{"formula": "Ba₃ZrTi₂O₉ (barium zirconium titanium oxide)", "sg": "P4mm", "xc": "r²SCAN", "conduction-band effective mass [m_0]": 0.71}
{"formula": "MgSiAs₂O₈", "sg": "Amm2", "case": "-2% uniaxial strain along [010]", "xc": "PBEsol", "V/N [Å³ per atom]": 11.2}
{"formula": "CaInAs (calcium indium arsenide)", "sg": "P6₃/mmc", "xc": "PBEsol", "V/N [Å³ per atom]": 24.6}
{"formula": "TiO₂ (titanium oxide)", "sg": "Pbcn", "case": "on the lattice of GeO2", "xc": "PBEsol", "hole effective mass mh* harmonically averaged over directions [m_0]": 0.907, "polycrystalline shear modulus in the Voigt-Reuss-Hill approximation [GPa]": 93.59, "Young's modulus (Voigt–Reuss–Hill average) [GPa]": 255.3, "Poisson's ratio (Hill)": 0.364, "polycrystalline P-wave velocity [km/s]": 9.554, "measured": "unstrained TiO2 (anatase, I41/amd): hole mass 0.8 m_e (298 K); unstrained TiO2 (phase not stated): shear modulus 111 GPa, Poisson's ratio 0.27, longitudinal speed of sound 9.26 km/s (298 K); unstrained TiO2 (tetragonal): Young's modulus 283 GPa"}
{"formula": "Ba₂FeNbO₆ (barium iron niobium oxide)", "sg": "P4/mmm", "xc": "LDA", "remark": "not the ground state", "average DOS within approximately ±0.2 eV of the Fermi level [states/eV per atom]": 0.268, "spin polarisation near the Fermi level [%]": -39.96, "largest single-site spin moment (m_max) [μ_B]": 3.068}
{"formula": "Zn₂Cd₂Se₂TeS", "sg": "P31m", "xc": "PET-MAD-S 1.6+D3(BJ) (machine-learned potential)", "bulk modulus K [GPa]": 54}
{"formula": "Sb₂Se₃", "sg": "C2/m", "xc": "r2SCAN+D3(BJ)", "V/N [Å³ per atom]": 28.0, "measured": "Sb2Se3 (Pnma): volume 26.92 Å³/atom (diffraction)"}
{"formula": "InBN₂", "sg": "P3m1", "xc": "LDA", "conduction-band effective mass [m_0]": 0.21}
{"formula": "NiCoGeSi", "sg": "Pmn2₁", "case": "-0.75% uniaxial strain along [100]", "xc": "PBE", "computed energy gap [eV]": 0.00}
{"formula": "clinoenstatite (MgSiO₃)", "sg": "P2₁/c", "xc": "MACE-MPA-0 (machine-learned potential)", "formation enthalpy [eV atom⁻¹]": -2.97, "measured": "formation enthalpy -1546.8 kJ/mol (clinoenstatite, 298.15 K)"}
{"formula": "CsKOs₄O₁₂ (cesium potassium osmium oxide)", "sg": "I-4m2", "xc": "PBEsol", "average DOS within approximately ±0.4 eV of the Fermi level [states/eV per atom]": 0.529}
{"formula": "SrHCl", "sg": "P6₃/mmc", "xc": "PET-OMAD-S (machine-learned potential)", "remark": "without LO-TO splitting", "highest Γ-point phonon frequency [cm-1]": 1024}